Compound, Space group, System, experimental value, Theory, Remark, Result
TaWSe4, Pmmn, "sheet, 1 layer", -, PBE+D3(BJ), -, work function 5.3 eV
(11-20) GaAlNAs surface, P3m1, film 10.6 angstroms in thickness, -, PBEsol+D3(BJ), doubtful: it includes the strain energy of another functional's geometry, surface energy 0.2 J/m²
Ti-Co-Al compound TiCo4Al, F-43m, "neutral Al vacancy, 24-atom supercell", -, r2SCAN meta-GGA, -, density of states within about 0.4 eV of the Fermi level 0.933 states/eV per atom; spin polarisation near the Fermi level -44.70 %; net spin moment of the cell 20.14 μB; largest spin moment on one atom 1.611 μB
zirconium niobium carbide (ZrNb3C4), R-3m, "(11-20) facet, film 8.0 angstroms in thickness", -, DFT (PBE), -, mean distance to the nearest neighbour 2.159 Å; distance between the film's outermost nuclei 6.374 Å; shortest distance between two atoms 2.080 Å
(11-20) ordered InP0.5Sb0.5 surface, R3m, film 4.4 angstroms in thickness, -, DFT (PBE), -, electron affinity 3.6 eV
GeSb2Se4, R3m, -, -, revTPSS, doubtful: the gap is so narrow that the bands may be inverted, electron effective mass 0.16 electron masses
Au-Sn compound AuSn2, Fm-3m, -, "AuSn2 (ε, Pbca): formation enthalpy -42.43 kJ/mol (273 K)", DFT-LDA, doubtful: it includes the strain energy of another functional's geometry, formation energy -0.2 eV per atom
SnSi2Ge3, Cm, "neutral Ge vacancy (site 4 of 4), pure-element reservoirs, 36-atom supercell", -, PET-OMat-S (machine-learned potential), -, formation energy 3.3 eV
strontium palladium germanide (SrPd2Ge2), I4/mmm, "(1 0 0) facet, film 8.7 angstroms in thickness", -, MACE-MPA-0 (machine-learned potential), -, surface energy 0.8 J/m²
Sb4Se3Te3, Pm, "sheet, 1 layer", -, DFT-LDA, doubtful: it includes the strain energy of another functional's geometry, formation energy -0.1 eV per atom
GaAlN2, Cm, "(010) surface, 4.7 Å film", -, PET-OMAD-S (machine-learned potential), -, surface energy 2.2 J/m²
lithium gallium oxide (LiGaO2), Pna21, -, volume 10.75 Å³/atom (diffraction), DFT (PBEsol), -, volume 11 Å³ per atom
bismuth vanadium selenide (BiVSe4), P-6m2, "substitutional Pb impurity at the Bi site, 1 in every 4 substituted", -, DFT (PBE), -, density of states within about 0.4 eV of the Fermi level 0.631 states/eV per atom; spin polarisation near the Fermi level -7.52 %; net spin moment of the cell 3.909 μB; largest spin moment on one atom 1.019 μB
TiNiSi2, Pmn21, "(100) surface, 3.8 Å film", -, DFT (PBEsol), -, work function 4.6 eV
cubic diamond (C), -, "substitutional Si, 1 in every 32 substituted", "undoped C (diamond, Fd-3m): band gap 5.33 eV (indirect)", r2SCAN meta-GGA, -, theoretical widest gap near the Fermi level 3.974 eV; theoretical gap between filled and empty levels 3.974 eV
(1 0 0) ordered Hf0.5Ti0.5O2 surface, I-4m2, film 3.9 angstroms in thickness, -, PBEsol+U, -, electron affinity 3.5 eV